DFT results

PBEsol predicts that ZrPdGeSi (space group Pmn21, no. 31) has a Debye temperature from elastic wave velocities of 306.9 K.
In the lab, MoP (P-6m2) shows a Debye temperature of 573 K (hexagonal WC-type, single crystal, calorimetric, specific heat). PBEsol gives hexagonal molybdenum phosphide a Debye temperature from elastic wave velocities of 604.0 K.
PBEsol predicts that RhNi (space group P4/mmm, no. 123) has a Debye temperature from elastic wave velocities of 480.0 K.
HSE06 predicts that CsAgH3 (space group I4/mmm) has a Debye temperature from elastic wave velocities of 158.9 K.